Computed values

Compound & Space group & System & Method & Largest spin moment on one atom [μB] & experimental value \\
\hline
α-titanous chloride & - & - & LDA & 1.019 & - \\
orthorhombic Ag2InCrF7 & Imma & - & r2SCAN & 3.560 & - \\
tetragonal LaTiAl2O6 & I-42m & 1.5 GPa & HSE06+D3(BJ)-ATM & 0.749 & - \\
tetragonal SrMnSb2 & I-4m2 & 8 GPa & r2SCAN & 3.957 & SrMnSb2 (orthorhombic Pnma) at ambient pressure: ordered moment 3.8 μB (for Mn, neutron diffraction) \\